Calculated properties

* monoclinic HgCdS2 (Cm): HSE06 hybrid DFT (remark: without LO-TO splitting) highest-frequency Γ mode without LO–TO splitting 294 cm-1
* rhombohedral CsBrF2 (R-3m): r2SCAN meta-GGA volume per atom 23.6 Å³ per atom
* rhombohedral Pb2SeTe (R-3m), +1.5% equibiaxial strain in (0001): HSE06 hybrid DFT theoretical minimum direct band gap 0.991 eV, strain energy 3.016 meV atom⁻¹, mean in-plane stress (negative in compression) 0.997 GPa [experiment: unstrained PbSe0.5Te0.5 (alloy, Fm-3m): band gap 0.3 eV (300 K, optical gap)]
* cubic Lu2AgSn (Fm-3m): r2SCAN meta-GGA density of states within about 0.2 eV of the Fermi energy 0.836 states/eV per atom, mean Fermi speed 3.520 10⁵ m/s, directionally averaged bare plasma frequency 3.876 eV, direction-averaged ρλ 14.03 10⁻¹⁶ Ω m²